According to PW91, W2Zr (Fd-3m, no. 227) (-3.6% biaxial strain in the (001) plane) has a minimum optical phonon frequency ω_min at the Γ point (imaginary modes negative) of 131.2 cm⁻¹.
According to GGA-PBEsol, LaYO3 (lanthanum yttrium oxide) (P-3m1, no. 164) has a minimum optical phonon frequency ω_min at the Γ point (imaginary modes negative) of 71.49 cm⁻¹.
According to GGA-PBE, a freestanding sheet of HfSeTe has a minimum optical phonon frequency ω_min at the Γ point (imaginary modes negative) of 82.06 cm⁻¹.
According to MACE-MPA-0 (machine-learned potential), Pd5PtFeMn (Pmmm, no. 47) has a minimum optical phonon frequency ω_min at the Γ point (imaginary modes negative) of 66.95 cm⁻¹.
At the GGA-PBE level, ordered Cd0.25Zn0.75S (P3m1, no. 156) (+1.5% biaxial strain in the (10-10) plane) shows a minimum optical phonon frequency ω_min at the Γ point (imaginary modes negative) of 43.63 cm⁻¹ and a mean high-frequency relative permittivity of 6.012.
At the GFN1-xTB (tight binding) level, GaP (gallium phosphide) (+2% uniaxial strain along [110], other dimensions held) shows a minimum optical phonon frequency ω_min at the Γ point (imaginary modes negative) of 283.0 cm⁻¹.
At the optB86b-vdW level, a sheet of WS2 shows a minimum optical phonon frequency ω_min at the Γ point (imaginary modes negative) of 291.1 cm⁻¹.
According to MACE-MPA-0 (machine-learned potential), AgBO2 (I-42d) has a minimum optical phonon frequency ω_min at the Γ point (imaginary modes negative) of 108.1 cm⁻¹.
At the PET-OMAD-S (machine-learned potential) level, CaF2 (Fm-3m) shows a minimum optical phonon frequency ω_min at the Γ point (imaginary modes negative) of 250.2 cm⁻¹.
According to PET-OMAD-S (machine-learned potential), VNb2Ta2N5 (C2/m, no. 12) has a minimum optical phonon frequency ω_min at the Γ point (imaginary modes negative) of -151.2 cm⁻¹.
According to PET-OMat-S (machine-learned potential), ordered Sn0.3Si0.7 (R3m, no. 160) (-0.8% biaxial strain in the (0001) plane) has a minimum optical phonon frequency ω_min at the Γ point (imaginary modes negative) of 45.15 cm⁻¹.
According to GGA-PBE, NiAs-type SnCu has a minimum optical phonon frequency ω_min at the Γ point (imaginary modes negative) of 105.7 cm⁻¹.
According to MACE-MPA-0 (machine-learned potential), AuPt2Fe (P4/mmm, no. 123) (remark: not the ground state) has a minimum optical phonon frequency ω_min at the Γ point (imaginary modes negative) of 91.55 cm⁻¹.
According to DFT-LDA, Ga2AlSb3 (P3m1) has a minimum optical phonon frequency ω_min at the Γ point (imaginary modes negative) of 41.01 cm⁻¹.
According to GGA-PBE, WC-type zirconium monotelluride has a minimum optical phonon frequency ω_min at the Γ point (imaginary modes negative) of 198.7 cm⁻¹.
Experiment gives BiOBr (layered BiOBr, P4/nmm) a refractive index of 2.2 (nanostructure, at 1550 nm, in the basal plane, spectral ellipsometry). At the PBE+D3(BJ) level, tetragonal bismuth oxybromide (P4/nmm, no. 129) shows a minimum optical phonon frequency ω_min at the Γ point (imaginary modes negative) of 64.23 cm⁻¹, a mean high-frequency relative permittivity of 6.734, an isotropically averaged refractive index n(λ → ∞) of 2.595 and a linear birefringence (e-ray index minus o-ray index) of -0.384.